First-principles data

## Hf3ZrS5Se3 (Pm), +4.5% uniaxial strain along [100]
PBE+D3(BJ) results
atomic volume: 23 A^3/atom

## CrMoN2 (Cm, No. 8), biaxial ε∥ = -1.2%, (100) plane
SevenNet-l3i5 (machine-learned potential) results
atomic volume: 9 A^3/atom

## ordered Mg1.5Zn0.5SnO4 (R-3m, No. 166), uniaxial strain ∥ [0001]: -0.8%
rigid-ion Morse (force field) results
strain energy per atom: 0.539 meV per atom
σ_uniaxial (tensile > 0): -1.867 GPa

## Cd3Sn5O8 (Imm2, No. 44)
LDA results
calculated electronic band gap: 0.3 eV

## CsOs2S6 (Fd-3m, No. 227)
PET-OMat-S (machine-learned potential) results
bulk modulus B: 63 GPa

## ordered AlP0.25As0.75 (Cm, No. 8)
LDA results
calculated Eg^dir: 1.671 eV

## CdZn3S3Se (P3m1)
PET-OMat-S (machine-learned potential) results
C44: 22.57 GPa

## InGaSb2 (P3m1)
PET-MAD-S 1.6 (machine-learned potential) results
atomic volume: 32 A^3/atom

## TiSnSe4 (P2/m), at 4 GPa
LDA results
DOS within ~0.2 eV of EF: 0.296 states/eV per atom

## BaCu (P63/mmc, No. 194)
PET-MAD-S 1.6 (machine-learned potential) results
atomic volume: 35 A^3/atom

## Re2SeTe3 (P3m1)
PBEsol results
DOS within ~0.2 eV of EF: 0.957 states/eV per atom
spin polarisation of the electronic states near the Fermi level: 19.36 %
highest spin moment of any atom: 0.337 μB

## CuAsTe2 (P-4m2, No. 115)
MS2 results
DOS within ~0.2 eV of EF: 0.294 states/eV per atom
Fermi velocity averaged over the Fermi surface: 4.176 10⁵ m/s

## aluminium nitride (P63/mmc, No. 194)
HSE06@PBE results
calculated Eg^dir: 6.520 eV
experiment: AlN (F-43m): smallest direct gap 5.93 eV (film, spectroscopic ellipsometry)

## CoPdNi2Si2Ge2 (Pm, No. 6)
PET-OMat-S (machine-learned potential) results
bulk modulus B: 148 GPa

## RbTlTe (Pnma, No. 62)
PET-MAD-S 1.6 (machine-learned potential) results
min. optical phonon freq. at Γ (imag. as negative): 17.16 cm^-1

## TaNbC (P3m1), +2.4% uniaxial strain along [1-100], other dimensions held
PET-OMAD-S (machine-learned potential) results
strain energy per atom: 8.880 meV per atom
σ_uniaxial (tensile > 0): 8.413 GPa